Simulation summary

Compound; Symmetry; Case; lab value; Functional; Remark; Result
LaPtPb2; P4/nmm; -; -; SevenNet-0 (machine-learned potential); doubtful: it relaxed to a cell whose proportions differ from the given one's by over 8%; mean atomic volume 27.5 Å³ per atom
SiBi4Te7; P-3m1; (0001) plane strained biaxially by -1.5%; -; GFN1-xTB (tight binding); -; "strain energy Es 2.063 meV per atom; average in-plane stress (tensile positive) -0.781 GPa"
Fe4PtPdNi2; Cmmm; at p = 10 GPa; -; MVS; -; "density of states within about 0.2 eV of the Fermi energy 0.564 states/eV per atom; near-EF spin polarization -55.32 %; maximum atom-resolved spin moment 2.978 μB"
Cs2RbCrF6; Fm-3m; -; -; r2SCAN+rVV10; -; mean atomic volume 18.8 Å³ per atom
HgAsSb; P3m1; -; -; MS2; -; mean atomic volume 24.4 Å³ per atom
BaBiPO6; P312; -; -; PBEsol; -; bulk modulus K 100 GPa
Mg2FeH6; Fm-3m; [110], [001] shear strain component = +6.75%; -; MACE-MPA-0 (machine-learned potential); -; minimum optical phonon frequency ω_min at the Γ point (imaginary modes negative) 158.4 cm-1
β-SiC; -; (111) plane strained biaxially by -1%; unstrained SiC (3C, F-43m): hole mass 0.45 m_e; GFN1-xTB (tight binding); -; "hole effective mass (harmonic mean over directions) 0.746 m_0; strain energy Es 3.530 meV per atom; average in-plane stress (tensile positive) -5.091 GPa"
laitakarite (Bi4Se3); R-3m; +2.4% uniaxial deformation along [11-20]; unstrained Bi4Se3 (R-3m): volume 30.08 Å³/atom (diffraction); GFN1-xTB (tight binding); -; mean atomic volume 27.6 Å³ per atom
titanite-type CaGe2O5; C2/c; (100) plane strained biaxially by -1.2%; -; r2SCAN; -; "hole effective mass (harmonic mean over directions) 2.555 m_0; strain energy Es 4.014 meV per atom; average in-plane stress (tensile positive) -4.295 GPa"
Rb3Cl2Br; P-3m1; -; -; PBEsol+D3; -; electron effective mass 0.40 m_0
ZrNi2In5; I4/mmm; -; -; r2SCAN; -; density of states within about 0.2 eV of the Fermi energy 0.354 states/eV per atom
TiAg; Pm-3m; -; -; LDA; -; "density of states within about 0.2 eV of the Fermi energy 1.339 states/eV per atom; average vF 2.452 10⁵ m/s; near-EF spin polarization 6.05 %; maximum atom-resolved spin moment 0.595 μB"
In2ZnN; Cmcm; -3% uniaxial deformation along [100]; -; r2SCAN; -; "unit-cell edge length a 3.252 Å; lattice constant b 16.53 Å; cell length c 4.959 Å; theoretical density 7.701 g/cm³; avg. NN distance rNN 2.395 Å; minimum distance from In to its nearest neighbors 2.265 Å"
C8H20Cu2I2N4S4; P-1; at p = 2 GPa; -; LDA; doubtful; electron effective mass 4.10 m_0
PtPd15; P-6m2; -; -; EAM (force field); -; bulk modulus K 193 GPa